formula & space group & system & measured & theory & remark & result \\
\hline
Ga3AsSb2 & Imm2 & - & - & PBE+D3(BJ) & doubtful: it includes the strain energy of another functional's geometry & E$_{f}$ -0.2 eV/atom \\
sodium yttrium sulfide & R$\bar{3}$m, rhombohedral & neutral sodium antisite on the yttrium site, supercell of 28 atoms & NaYS2 (R-3m): band gap = 4.01 eV (doped, band edge in photoluminescence excitation) & LAK & doubtful: the moment doesn't fit the electron count, so bands are partly filled on this k-mesh & theoretical largest energy gap near the Fermi level 3.108 eV; theoretical HOMO-LUMO energy gap ΔE$_{HL}$ 0.000 eV \\
In2 S1 Se1 & P$\bar{3}$m1, trigonal & - & - & optB86b-vdW & doubtful: it includes the strain energy of another functional's geometry & E$_{f}$ -0.5 eV/atom \\
zinc-blende cadmium oxide & - & - & CdO (Fm-3m): volume = 12.94 Å³/atom (diffraction) & GGA-PBEsol & - & volume 16 Å³ per atom \\
Si3GeSn2 & Imm2 & - & - & PET-OMat-S (machine-learned potential) & - & E$_{f}$ 0.1 eV/atom \\
spinel zinc gallate & - & neutral gallium monovacancy, 28-atom supercell, referenced to the pure elements & - & WC & doubtful: it includes the strain energy of another functional's geometry & defect formation energy 9.3 eV \\
PtHg2GaPb2 & R-3m & - & - & SevenNet-0 (machine-learned potential) & doubtful: it relaxed to a cell whose proportions differ from the given one's by over 8% & Hill-averaged shear modulus G$_{H}$ 6.03 GPa; E$_{Hill}$ 17.14 GPa; elastic stiffness coefficient c$_{11}$ 48.88 GPa; elastic stiffness coefficient c$_{12}$ 35.04 GPa; elastic stiffness coefficient c$_{13}$ 32.88 GPa; elastic stiffness coefficient c$_{33}$ 35.08 GPa \\
(11$\bar{2}$0)-oriented Al5 As4 P1 surface & R3m, rhombohedral & film thickness 8.0 Å & - & HSEsol & - & E$_{vac}$ − E$_{VBM}$ 5.9 eV \\
Ge2 Pd1 Pt3 Si2 & Pm, monoclinic & - & - & GGA-PBEsol & - & E$_{f}$ -0.6 eV/atom \\
Mo1 O6 W1 & P4mm, tetragonal & - & - & LDA & doubtful: it includes the strain energy of another functional's geometry & E$_{f}$ -2.3 eV/atom \\
Se6 Sn2 Ta1 & P$\bar{3}$m1, trigonal & bismuth substituting for tin, 1 in every 8 substituted & - & rev-vdW-DF2 & - & density of states within about 0.4 eV of the Fermi energy 0.321 states/eV per atom \\
Hf2 S3 Se3 Ti1 & P3m1, trigonal & arsenic substituting for sulfur (site 3 of 3), 16.7% As doping & - & HSEsol & doubtful: the moment doesn't fit the electron count, so bands are partly filled on this k-mesh & theoretical HOMO-LUMO energy gap ΔE$_{HL}$ 0.000 eV; M$_{tot}$ per cell 0.629 Bohr magnetons; maximum local spin moment 0.188 Bohr magnetons \\